Crystal & Symmetry & Case & measured & Functional & Calculated band gap [eV] \\
\hline
α-Ga4GeO8 & - & - & - & AK13 & 3.6 \\
α-V2O5 & - & - & band gap = 2.3 eV & hybrid DFT (HSE06) & 3.4 \\
CsZnTlF4 & I4mm & +2% uniaxial strain along [001] & - & HISS+SOC & 5.7 \\
rhombohedral NbSe2 & R-3m & - & NbSe2 (2H, P63/mmc): band gap = 0 eV (a metal, no gap) & HSE06+D3(BJ) & 0.0 \\
orthorhombic Ba2In2O5 & Ima2 & biaxially strained by +2% in the (001) plane & Ba2In2O5 (Ima2): optical gap = 2.94 eV (at an unstated temperature, by diffuse reflectance spectroscopy, on a polycrystal) & hybrid DFT (HSE06) & 2.1 \\
monoclinic Zn4SSeTe2 & Cm & +3% uniaxial deformation along [010] & - & DD-r2SCANH & 1.5 \\
WP2 & C2/m & -3% uniaxial strain along [100] & unstrained WP2 (Cmc21): band gap = 0 eV (a metal, no gap) & revTPSS & 0.0 \\
monoclinic WAs2 & C2/m & +1% uniaxial deformation along [010] & - & DFT (r2SCAN) & 0.0 \\